[HSE06] TaNb2Mo (space group Immm, orthorhombic): D(E) averaged from about 0.2 eV below to about 0.2 eV above E_F = 0.787 states/eV per atom, mean magnitude of the group velocity on the Fermi surface = 5.290 10⁵ m/s
[r2SCAN+rVV10] SrBeSi2As4 (space group I-4): formation energy per atom = -0.24 eV/atom
[PBEsol] Na3AgAu2C6 (space group C2/m, monoclinic) (remark: doubtful): static dielectric constant ε_0 = 7.4
[r2SCAN+rVV10] LiLa2FeO6 (space group R-3, rhombohedral) (remark: not the ground state): formation energy per atom = -2.85 eV/atom
[PBEsol] ScRhPtAu (space group Pmmm, orthorhombic): V/N = 15.6 A^3/atom
[PBEsol] MnAu2Ga (space group Fm-3m), +2.4% uniaxial strain along [110], other dimensions held: magnetization M = 0.98 μB/atom
[PET-MAD-S 1.6 (machine-learned potential)] CsRbGe2F6 (space group Pm, monoclinic): formation energy per atom = -2.66 eV/atom
[MACE-MPA-0 (machine-learned potential)] LaSrSb2As2 (space group Amm2): formation energy per atom = -0.84 eV/atom
[PBEsol+DMFT] Ca2La2Ru (space group P4/mmm, tetragonal): largest paramagnetic-state d-shell local moment at long times = 0.060 μB, maximum instantaneous local moment of a d shell = 1.404 μB, effective mass enhancement = 1.020
[r2SCAN] B2PSb (space group R3m) (remark: without LO-TO splitting): highest optical phonon frequency at Γ = 768 cm^-1
[r2SCAN] RbK3AuICl2 (space group Pm): average electron effective mass = 0.60 m₀
[LDA] TaW5Li4 (space group Cmmm, orthorhombic): formation energy per atom = 0.54 eV/atom
[r2SCAN-L] cubic titanium trialuminide: V/N = 15.3 A^3/atom
[r2SCAN] Fr2PdH6 (space group Fm-3m, cubic), at 2 GPa (remark: without LO-TO splitting): highest optical phonon frequency at Γ = 1985 cm^-1
[PBEsol] In3Ga2P4Sb (space group Cm, monoclinic), under +2.25% shear between [100] and [010]: minimum optical phonon frequency ω_min at the Γ point (imaginary modes negative) = 53.71 cm^-1
[PBEsol+DMFT] Heusler Co2FeSi, +2.25% (001) biaxial strain: largest paramagnetic-state d-shell local moment at long times = 2.524 μB, maximum instantaneous local moment of a d shell = 2.728 μB
[r2SCAN] SrScIn (space group P4/nmm, tetragonal): V/N = 32.4 A^3/atom
[r2SCAN] Sr2Li3Al4Si (space group P-4m2): V/N = 21.8 A^3/atom
[GW (G0W0 from PBE)] Cd2Mg2S3Se (space group R3m, rhombohedral): calculated band gap E_g = 2.78 eV
[r2SCAN+rVV10] Y2Mn3RuSi4 (space group C222, orthorhombic): formation energy per atom = -0.76 eV/atom
[PBEsol] LiCuGa2Se4 (space group I-4, tetragonal) (remark: without LO-TO splitting): highest optical phonon frequency at Γ = 373 cm^-1
[rigid-ion Morse (force field)] MgZnO2 (space group P-6m2), +2% biaxial strain in the (10-10) plane: E_strain = 3.915 meV/atom, direction-averaged in-plane stress σ_ip (positive for tension) = 2.766 GPa
[PET-MAD-S 1.6 (machine-learned potential)] AgCuTl2S4 (space group I-42m, tetragonal), +3.6% (001) biaxial strain, out-of-plane dimension fixed: E_strain = 23.52 meV/atom, direction-averaged in-plane stress σ_ip (positive for tension) = 4.072 GPa
[HSE06] WAl4 (space group I4/m): calculated band gap E_g = 0.00 eV
[r2SCAN] V3Zn6Al2Ga (space group C2/m, monoclinic), -2.25% (001) biaxial strain, out-of-plane dimension fixed: D(E) averaged from about 0.4 eV below to about 0.4 eV above E_F = 0.312 states/eV per atom, E_strain = 15.34 meV/atom, direction-averaged in-plane stress σ_ip (positive for tension) = -8.506 GPa
[LDA] WRh2 (space group Cmcm, orthorhombic): D(E) averaged from about 0.2 eV below to about 0.2 eV above E_F = 0.662 states/eV per atom
[vdW-DF3-opt1] Cs2KInCl6 (space group R-3, rhombohedral): V/N = 31.4 A^3/atom
[MS-B86bl] NaAlS2 (space group R-3m, rhombohedral): hole effective mass m_h* harmonically averaged over directions = 0.779 m₀
[PET-OMAD-S (machine-learned potential)] M-yttrium tantalate (space group C2/c, monoclinic): V/N = 12.1 A^3/atom [observed: YTaO4 (P2/c): volume 12.22 Å³/atom (diffraction)]
[HSE06+BSE] AlB3N4 (space group Cm, monoclinic): E_B of the lowest-lying direct exciton = 0.383 eV, lowest optically allowed excitonic transition energy = 4.007 eV, real part of the complex refractive index at 589 nm with excitonic effects = 2.283
[PBEsol] Mg2Zn3CdSe4Te2 (space group P1): formation energy per atom = -0.72 eV/atom
[mBEEF] Hg4STe3 (space group C2/m): calculated band gap E_g = 0.00 eV